First-principles data

Experiment gives AgInO2 (R-3m) a smallest direct gap of 3.0 eV (3-layer polytype, powder, diffuse reflectance). delafossite AgInO2 in No. 166 was studied in HSEsol, where its calculated minimum direct band gap equals 2.281 eV.
Within DFT-PBEsol, AsO4Ta in No. 65 (at p = 3 GPa) is found to have a hole effective mass (harmonic mean over directions) of 1.786 m₀.